DFT results

Formula	Space group	System	measured	Method	Remark	Result
TiSnSi₂O₈	P3, #143	88% unlike-species pairs, P3 ordering	-	DFT-r2SCAN	-	computed bandgap energy 3.6 eV
CrMoC	P3m1	on the lattice of HfMoC	-	MS2	doubtful	total magnetic moment per atom 0.5 μ_B/atom
Ge₂SSe	P1, #1	-	-	DFT-PBEsol	-	hole effective mass (harmonic mean over directions) 1.092 m_0
RbLaS₂	R3̄m, #166	-	RbLaS2 (R-3m): band gap 3.84 eV (doped, band edge in photoluminescence excitation)	DFT-r2SCAN	-	computed bandgap energy 2.9 eV